Computed values

orthorhombic HoFe6Al6 (space group Immm, #71) was studied in DFT-r2SCAN, where its formation energy equals -0.34 eV per atom.

monoclinic TaCo2B (space group P21/c, #14) was studied in DFT-r2SCAN, where its mass density equals 12.04 g/cm^3, its ΔE vs. competing phases equals 27 meV/atom, its cohesive energy (E_coh) equals 6.33 eV per atom and its N(E_F) equals 0.34 per eV per atom.

tetragonal AgZn2InSe4 (space group I-42m, #121) was studied in AFQMC on cohesion (with the RPA's size correction), where its cohesive energy from auxiliary-field quantum Monte Carlo equals 3.02 eV per atom and its relative correlation contribution to the cohesive energy equals 43 %.

Within DFT-r2SCAN, a (02-21) slab of rhombohedral NdCo12B6 (space group R-3m, #166) is found to have a vacuum work function of 4.14 eV.

Within DFT-r2SCAN, Ba2SiTe4 (space group P21/m) is found to have a mass density of 5.05 g/cm^3, a ΔE vs. competing phases of -4 meV/atom and a cohesive energy (E_coh) of 3.83 eV per atom. Measurements on Ba2SiTe4 (P21/m) find a density of 5.2 g/cm³ (monoclinic, calculated from lattice parameters, X-ray).

Within DFT-r2SCAN, Ba2NiH5 (space group I4mm) is found to have a total magnetic moment per atom of 0.00 μB/atom.

Within DFT-r2SCAN, monoclinic Ti5TaN6 (space group C2/m, #12) is found to have a mass density of 7.20 g/cm^3, a ΔE vs. competing phases of 39 meV/atom, a cohesive energy (E_coh) of 6.82 eV per atom and a N(E_F) of 0.43 per eV per atom.

orthorhombic Cr2SiO4 (space group Fddd, #70) was studied in r²SCAN+U, where its formation energy equals -2.38 eV per atom.

Within DFT-HSE06, orthorhombic Cs4AsH (space group Pmmm, #47) is found to have a formation energy of 0.07 eV per atom.

Ca3GaAs3 (space group Pnma) was studied in DFT-r2SCAN, where its formation energy equals -1.21 eV per atom.

cubic CuMn5S8 (space group F-43m, #216) was studied in DFT-r2SCAN, where its largest atomic magnetic moment equals 3.94 μ_B, its magnetisation μ_0M equals 0.46 T, its spin polarization ratio at the Fermi energy (absolute value) equals 100 % and its energy advantage of parallel spin alignment over the best alternative arrangement equals -15 meV per magnetic atom.

Within DFT-r2SCAN, orthorhombic Ga2IrO6 (space group Pnnm, #58) is found to have a mass density of 7.36 g/cm^3, a ΔE vs. competing phases of 118 meV/atom, a cohesive energy (E_coh) of 4.68 eV per atom and a N(E_F) of 0.37 per eV per atom.

trigonal Li2Ni3Zn4 (space group P-3m1, #164) was studied in DFT-r2SCAN, where its atomic volume equals 11.8 Å³/atom.

Within DFT-r2SCAN, a (111) slab of B19 Mg0.5Cd0.5 is found to have a surface energy γ of 0.67 J/m^2.

Within DFT-r2SCAN, a (103) slab of tetragonal LaTi2Ir2 (space group I4/mmm, #139) is found to have a surface energy γ of 1.66 J/m^2.

rhombohedral ordered MgTe0.5Se0.5 (space group R3m, #160) was studied in r²SCAN+rVV10, where its total magnetic moment per atom equals 0.00 μB/atom.

Within r²SCAN+U, monoclinic Ca2V3O8 (space group C2/m, #12) is found to have a bulk modulus of 132 GPa.

tetragonal Cs2MoCl6 (space group I4/mmm, #139) was studied in DFT-r2SCAN, where its total magnetic moment per atom equals 0.00 μB/atom.

Within diffusion Monte Carlo on cohesion (with LDA's fixed nodes, against r²SCAN), orthorhombic Ca3Zr2O7 (space group Cmcm, #63) is found to have a cohesive energy correction ΔE_coh from diffusion quantum Monte Carlo of 0.00 eV per atom.

Within DFT-r2SCAN, monoclinic Ag2HgSnTeSe3 (space group Cm, #8) is found to have a total magnetic moment per atom of 0.00 μB/atom.

Within DFT-r2SCAN, Fe8Al (space group R-3) is found to have a formation energy of -0.09 eV per atom.

Within derived from diffusion Monte Carlo on cohesion (with LDA's fixed nodes) and from the RPA on formation and cohesion (on r²SCAN's orbitals), c-BP is found to have a cohesive-energy deficit in the random-phase approximation (RPA) of 0.21 eV per atom.

Ba8Sb4H2O (space group I4/mmm) was studied in DFT-r2SCAN, where its formation energy equals -1.42 eV per atom.

Within DFT-r2SCAN, Fe3C (space group P6322) is found to have an atomic volume of 10.2 Å³/atom. As measured, Fe3C (Pnma) has a volume of 9.71 Å³/atom (diffraction).